| compound | symmetry | system | theory | remark | result | experiment |
|---|---|---|---|---|---|---|
| ScVH$_{4}$ | P4/mmm | - | DFT (r2SCAN) | - | calculated band gap 0.00 eV | - |
| YGaTe$_{2}$ | R-3m | - | hybrid DFT (HSE06) | - | calculated band gap 0.24 eV | - |
| CsCoI3 | Pm-3m | - | r2SCAN+U | the magnetic order is undecided | net moment 0.00 μB/atom | - |
| Co4Fe8Ce | I4/mmm | - | DFT (r2SCAN) | - | largest atomic moment 2.90 μB; magnetisation 1.89 T; size of the spin polarisation at Fermi level 57 % | - |
| Ni$_{6}$B | Ccce | - | DFT (r2SCAN) | - | density 8.76 g/cm³; cohesive energy 4.91 eV/atom; states at Fermi level 1.055 per eV per atom | - |
| Cs$_{4}$Tl$_{3}$Fe$_{2}$F$_{11}$ | I4/mmm | - | r2SCAN+U | - | energy of formation -2.50 eV/atom | - |
| BaMg$_{2}$IrH$_{8}$ | P-3m1 | - | DFT (r2SCAN) | - | calculated band gap 0.00 eV | - |
| Hf$_{2}$Zr$_{3}$N$_{6}$ | C2/m | temperature: 2400 | PET-MAD | - | mean linear thermal expansion from 300 K to 2400 K in dynamics under a universal potential 9.6 10⁻⁶/K; largest less least expansion among the cell's axes, from 300 K to 2400 K, in dynamics under a universal potential 0.9 10⁻⁶/K | - |
| LiAl(CO$_{3}$)$_{2}$ | R-3 | - | hybrid DFT (HSE06) | - | calculated least direct gap 7.34 eV | - |
| LuCu2O4 | I41/a | - | DFT (r2SCAN) | - | net moment 0.00 μB/atom | - |
| ScHfOs$_{2}$Ir$_{6}$ | Amm2 | spin-paired calculation | DFT (r2SCAN) | - | bulk modulus 299 GPa | - |
| HgReCl$_{6}$ | P-31c | - | r2SCAN+rVV10 | - | density 4.81 g/cm³; energy above competing phases -16 meV/atom; cohesive energy 2.97 eV/atom | - |
| CaFe$_{2}$P$_{2}$ | I4/mmm | - | DFT (PBEsol) | - | density 5.13 g/cm³; states at Fermi level 0.38 per eV per atom | - |
| Sr$_{3}$Co$_{2}$O$_{5}$(OH)$_{2}$ | P-1 | - | r2SCAN+rVV10 | - | volume 11.7 Å³/atom | - |
| MnTaO$_{4}$ | P-1 | - | r2SCAN+rVV10 | - | density 7.63 g/cm³; energy above competing phases -8 meV/atom; cohesive energy 6.59 eV/atom | - |
| Ca$_{2}$CuO$_{2}$Cl$_{2}$ | I4/mmm | - | a test of r2SCAN's magnetic order (no splitting calculated) | - | mean altermagnetic splitting in HSE06 0.000 eV | - |
| LiGaSnF$_{6}$ | Pc | - | DFT (PBEsol) | - | density 4.21 g/cm³ | - |
| Li$_{3}$ScCl$_{6}$ | C2/m | - | DFT (r2SCAN) | - | energy of formation -2.22 eV/atom | - |
| Ti$_{2}$CuC | P6$_{3}$/mmc | - | DFT (r2SCAN) | - | volume 12.9 Å³/atom | - |
| Cu$_{2}$As | P4/nmm | - | DFT (r2SCAN) | - | volume 14.0 Å³/atom | volume = 14.21 Å³/atom (diffraction) |
| LiCr$_{2}$F$_{6}$ | P4$_{2}$nm | - | r2SCAN+U | - | energy above competing phases 14 meV/atom | - |
| Cs$_{3}$PtI | P-6m2 | - | r2SCAN+rVV10 | - | density 5.23 g/cm³; energy above competing phases 94 meV/atom; cohesive energy 2.68 eV/atom | - |
| MnCoSb | P-43m | - | DFT (r2SCAN) | - | energy of formation -0.16 eV/atom | - |
| Na$_{2}$BiRuO$_{6}$ | R-3 | - | DFT (r2SCAN) | - | largest atomic moment 1.41 μB; magnetisation 0.00 T | - |
| PbSnSeS | Pmc2$_{1}$ | - | r2SCAN+rVV10 | - | density 6.78 g/cm³; energy above competing phases 29 meV/atom; cohesive energy 3.65 eV/atom | - |
| MnO(OH)$_{2}$ | Cm | - | r2SCAN+U+rVV10 | - | largest atomic moment 2.55 μB; magnetisation 0.00 T; lead of parallel spins over the best other order -2 meV per magnetic atom | - |
| Li5CuO4 | C2/m | - | r2SCANh | - | volume 9.3 Å³/atom | - |
| BeMnO$_{2}$ | P-4m2 | compare: mixture | PBEsol against the same mixture | - | energy in PBEsol above the mixture of its competing phases 8 meV per atom | - |
| Li$_{3}$Ni$_{2}$CoO$_{6}$ | C2/m | - | r2SCAN+U | - | calculated band gap 0.21 eV | - |
| Rb2GeBr4 | I4/mmm | - | hybrid DFT (HSE06) | - | calculated least direct gap 1.68 eV | - |
| Gd$_{2}$Pt$_{2}$In | P4/mbm | - | DFT (r2SCAN) | - | volume 22.4 Å³/atom | - |
| Zr$_{2}$I$_{3}$Br | Cm | - | r2SCAN+rVV10 | - | net moment 0.00 μB/atom | - |